Simulation summary

crystal, space group, case, expt., functional, result
rutile (titanium dioxide), -, -, "a = 4.594, c = 2.962 Å (rutile)", optB86b-vdW, a-axis length 4.611 Å; c-axis length 2.955 Å
rock-salt lanthanum nitride, -, -, "Debye temperature 300 K (B1, calorimetric, computed per mole of metal atoms only, low-temperature specific heat)", r2SCAN0, Debye characteristic temperature 424 K
paraelectric antimony sulfoiodide, -, -, -, AM05, bulk modulus B 6 GPa
NiWO4, P2/c, -, "a = 4.599, b = 5.664 Å (monoclinic wolframite, 300 K, powder XRD, on the paper's own axes)", MS2, a-axis length 4.576 Å; lattice parameter b 5.650 Å; c-axis length 4.895 Å; β angle 89.93 °
SrCd₂Sb₂, P3̄m1, -, volume 30.04 Å³/atom (diffraction), r²SCAN, mean atomic volume 31 Å^3/atom
Sc₃CrO₆, R3̄, -, "a = 8.82, c = 10.22 Å", BLYP, a-axis length 8.900 Å; c-axis length 10.370 Å
CsBiGeS₄, P2₁/c, -, -, PBE, a-axis length 6.744 Å; lattice parameter b 7.028 Å; c-axis length 19.663 Å; β angle 112.59 °
rhombohedral nickel(II) sulfide, -, -, volume 14.02 Å³/atom (diffraction), vdW-DF-cx, mean atomic volume 13 Å^3/atom
Pr₂Te₄O₁₁, C2/c, -, -, vdW-DF2, a-axis length 13.133 Å; lattice parameter b 5.410 Å; c-axis length 16.893 Å; β angle 105.87 °
orthorhombic lithium gallium selenide, -, on the r2SCAN structure, "band gap 3.66 eV (at 80 K, from the optical absorption edge, on a single crystal)", CAM-B3LYP, calculated band gap 5.8 eV
cubic Laves phase LuAl₂, Fd3̄m, -, -, "PET-OMATPES (a learned potential that was trained on r2SCAN), at its own relaxed structure and not DFT's", ΔEf -0.5 eV atom⁻¹
Tl₄CdI₆, P4/mnc, -, "volume 37.19 Å³/atom (293 K, diffraction)", HSEsol, mean atomic volume 36 Å^3/atom